Computed values

Calculations on ScCuZnAl in F-43m with DFT (PBEsol) yield a volume per atom of 15.0 Å3/atom. Calculations on Au$_{6}$VTa in Cmmm, #65 with HSE06 hybrid DFT yield a DOS within ~0.2 eV of E$_{F}$ of 0.263 states/eV per atom, a spin polarization P close to the Fermi level of 32.73 % and a highest spin moment of any atom of 2.683 μB. With r2SCAN meta-GGA, we obtain for Al3GaP2As2 in Amm2 (-0.8% uniaxial strain along [100]) a volume per atom of 21.5 Å3/atom. With HSE06 hybrid DFT, we obtain for NbCr2C2 in R-3m (remark: without LO-TO splitting) a highest phonon wavenumber at q = 0 (without LO–TO splitting) of 624 1/cm. With DFT (PBEsol), we obtain for Cd$_{2}$Mg$_{2}$SSe$_{3}$ in P3m1, #156 (biaxial ε$_{∥}$ = +1%, (11-20) plane) a lowest optical phonon frequency at Γ (imaginary shown as negative) of 31.10 1/cm. With r2SCAN meta-GGA, we obtain for La$_{6}$N$_{4}$SO in C2/m, #12 a DOS within ~0.4 eV of E$_{F}$ of 0.255 states/eV per atom. Experimentally, unstrained TiLa2MgO6 (P21/c) has a highest zone-centre phonon of 722.2 cm⁻¹ (powder, Raman). With DFT (PBEsol), we obtain for TiLa$_{2}$MgO$_{6}$ in C2/m, #12 (uniaxial [001] strain of +2.4%) (remark: without LO-TO splitting) a highest phonon wavenumber at q = 0 (without LO–TO splitting) of 701 1/cm. With DFT (PBEsol), we obtain for TaVN in P31m (remark: without LO-TO splitting) a highest phonon wavenumber at q = 0 (without LO–TO splitting) of 636 1/cm. With r2SCAN meta-GGA, we obtain for Nb5Cr in Cmmm (at 5 GPa) a lowest optical phonon frequency at Γ (imaginary shown as negative) of 128.3 1/cm. With r2SCAN meta-GGA, we obtain for GaLiSSe in I2$_{1}$2$_{1}$2$_{1}$, #24 a hole eff. mass (directional harmonic avg.) of 0.576 m₀ and a frequency of the highest optical mode at Γ in the computed cell of 361.0 1/cm. With DFT (PBEsol), we obtain for Ta5NbCN2 in P3m1 an E$_{f}$ of -0.86 eV/atom. Calculations on AgCNTe in Cm, #8 with DFT (PBEsol) (remark: doubtful: it relaxed to a cell whose proportions differ from the given one's by over 8%) yield a volume per atom of 28.2 Å3/atom. Calculations on Sn$_{2}$ZrS$_{2}$Se$_{4}$ in P3m1, #156 with DFT-LDA yield an E$_{f}$ of -0.75 eV/atom. With r2SCAN meta-GGA, we obtain for MgMoN2 in P63/mmc (+1.6% biaxial strain in the (11-20) plane) a relative change in the (11-20) interplanar spacing of -0.677 %. With OFR2, we obtain for Y$_{2}$SbTe in C2/m, #12 a DOS within ~0.4 eV of E$_{F}$ of 0.398 states/eV per atom. Calculations on CuAgZr$_{2}$ in P4/mmm, #123 with r2SCAN meta-GGA yield a lowest optical phonon frequency at Γ (imaginary shown as negative) of 98.78 1/cm.